Calculated properties

SnVRh₂ in I4/mmm by r²SCAN -> bulk modulus 192 GPa
Heusler SnHfNi₂ by r²SCAN -> bulk modulus 170 GPa
VAg₃La₂Ca₃F₁₈ in Pm by r²SCAN -> bulk modulus 39 GPa
CrY₂SbO₇ in Imma by r2SCAN+U -> bulk modulus 193 GPa
Co₂FeMnP₂ in Pmc2₁ by r²SCAN -> bulk modulus 199 GPa
W₂Ta₅ in R-3m by r²SCAN -> bulk modulus 230 GPa
Nd₂N in R-3m by r2SCAN+rVV10 -> bulk modulus 63 GPa
Cs₂TeSe₄ in C2/m by r2SCAN+rVV10 -> bulk modulus 19 GPa
InYCa in P6₃/mmc by r²SCAN -> bulk modulus 45 GPa
Cu₃Pt₉B₅ in P-62m by r²SCAN -> bulk modulus 248 GPa
Co₁₅Mn₂Ce₂ in R-3m by r²SCAN -> bulk modulus 151 GPa
TaN in P-62m by r2SCAN+rVV10 -> bulk modulus 333 GPa [measured: bulk modulus = 288 GPa (powder, synchrotron X-ray diffraction in a diamond anvil cell)]
Sc₄O₅ in I4/m by r²SCAN -> bulk modulus 171 GPa
Pt₄Fe in I4/m by r²SCAN -> bulk modulus 247 GPa
Ni3Sn-type Al₃La in P6₃/mmc by r²SCAN -> bulk modulus 65 GPa [measured: bulk modulus = 63 GPa (high-pressure equation of state)]
ordered Mg₀.₇₅Zn₀.₂₅Te in Pmn2₁ by r²SCAN -> bulk modulus 40 GPa
IrS₄ in P2₁/m by r2SCAN+rVV10 -> bulk modulus 42 GPa
Pd₅GeSb in P6₃ by r2SCAN+rVV10 -> bulk modulus 156 GPa
PdMgGd in P-62m by r²SCAN -> bulk modulus 73 GPa
In4SbAs3 in P-43m by GGA-PBEsol -> bulk modulus 52 GPa
Y₃C₂ in Fddd by GGA-PBEsol -> bulk modulus 82 GPa
ordered Hg₀.₂₅Zn₀.₇₅Te in Pmn2₁ by r2SCAN+rVV10 -> bulk modulus 50 GPa
Rh₂PdTe₆ in C2/m by r2SCAN+rVV10 -> bulk modulus 60 GPa
HgCu₂GeTeS₃ in Cm by r2SCAN+rVV10 -> bulk modulus 71 GPa